Cu2O2Sr (space group I4_1/amd, tetragonal) by DFT-r2SCAN => volume 14.6 Å³/atom
MoSSe3W (space group P-6m2, hexagonal), (0001) slab by DFT-r2SCAN => surface energy γ 0.04 J/m²
As2F6Hg6SiTe2 (space group P3m1, trigonal) by r2SCAN+rVV10 => shear modulus G 7 GPa, E-modulus 18 GPa
HRu16Si16 (space group I4/mmm, tetragonal), spin polarisation off by DFT-r2SCAN => volume 12.2 Å³/atom
AgGa5S8 (space group P-42m, tetragonal) by r2SCAN+rVV10 => ρ 3.96 g/cm3, signed distance to the hull of all other phases (positive above) 6 meV/atom, cohesive energy of the solid 3.82 eV/atom
CScZr (space group R3, rhombohedral) by DFT-r2SCAN => ΔEf -0.67 eV/atom
Cu7Ge2 (space group C2/m) by DFT-r2SCAN => ΔEf 0.02 eV/atom
La5RhTe4 (space group C2/m, monoclinic) by r2SCAN+rVV10 => shear modulus G 27 GPa, E-modulus 70 GPa
CuNaSe (space group P4/nmm, tetragonal) by DD-r2SCANH with spin-orbit coupling => calculated electronic band gap 1.41 eV
K3Sb4Y3 (space group I-43d, cubic) by DFT-r2SCAN => calculated electronic band gap 1.13 eV
theta-aluminum(III) oxide by HSE06 (on a learned potential's structures, which DFT didn't relax again where its forces were small, with any size correction from that potential's own relaxations, and in HSE06's lattice) (remark: here with no correction for the supercell's size) => HSE06 diffusion barrier for interstitial copper along the most favourable path 0 eV
BeCN2 (space group P-1, triclinic) by DFT-r2SCAN => ΔEf -0.53 eV/atom
Ba6Hf5O18Ti (space group Amm2, orthorhombic) by DFT-HSE06 => calculated SOC-corrected band gap 4.52 eV
AlCoO3 (space group Pna2_1, orthorhombic) by DFT-r2SCAN => volume 8.3 Å³/atom
As4GaK4LiMg2 (space group I-42m, tetragonal) by r2SCAN+rVV10 => magnetic moment per atom 0.00 μB per atom
AgK3Se8Sn3 (space group P4/nbm, tetragonal), hydrogen interstitial by the study of a defect (r2SCAN+rVV10, against HSE06's band edges, with one trapped carrier's self-interaction removed) => formation energy of the defect with the Fermi level at mid-gap, under growth conditions that favour it 1.39 eV
AlNaSe2 (space group I4/mcm, tetragonal) by r2SCAN+rVV10 => volume 22.6 Å³/atom [experiment: AlNaSe2 (C2/c): volume = 24.88 Å³/atom (diffraction)]
Ba2CdHfO5 (space group Pmma, orthorhombic) by DFT-r2SCAN => ΔEf -2.87 eV/atom
ZrVZn4 (space group P63mc), (10-10) surface by DFT-r2SCAN => WF 3.97 eV
Ba2Ca3N6Si2 (space group C2/c, monoclinic) by DFT-r2SCAN => signed distance to the hull of all other phases (positive above) -4 meV/atom
fcc iridium (space group Fm-3m, cubic), spin polarisation off by DFT-r2SCAN => volume 14.2 Å³/atom [experiment: Ir (Fm-3m): volume = 14.15 Å³/atom (diffraction)]
Ag7AuN16P8 (space group P-4, tetragonal) by r2SCANh => ΔEf -0.15 eV/atom
AlLiPt3Si5 (space group Imm2, orthorhombic) by DFT-r2SCAN => magnetic moment per atom 0.00 μB per atom
Ge2SiN4 (space group R-3), Al on Si's site by the study of a defect (r2SCAN, along one configuration coordinate) => room-temperature linewidth of the acceptor emission band 0.57 eV, defect electron-phonon coupling strength (Huang-Rhys S) 10.9
Al3Cu5In2O10 (space group Cmcm, orthorhombic) by DFT-HSE06 => ΔEf -1.75 eV/atom
alpha-chromium orthophosphate by DFT-r2SCAN => shear modulus G 78 GPa, E-modulus 193 GPa
Ba2N6O6Sr2W3Zr (space group R-3m, rhombohedral) by r2SCAN+rVV10 => volume 13.2 Å³/atom
Cl4Lu2S (space group P-1, triclinic) by DFT-r2SCAN => bulk elastic modulus 13 GPa
SmCuO2 (space group R-3m) by DFT-r2SCAN => ε_elec from r2SCAN 4.66
Fe3Zn2B (space group P4132), (111) surface by DFT-r2SCAN => surface energy γ 2.17 J/m²
HgTe3Zn2 (space group Cc, monoclinic) by r2SCAN+rVV10 => ρ 6.57 g/cm3, signed distance to the hull of all other phases (positive above) 4 meV/atom, cohesive energy of the solid 2.34 eV/atom
Sr7MnTaW7O32 (space group P1), element: O by r2SCAN+U+rVV10 => E_f(V_O) at the surface 3.17 eV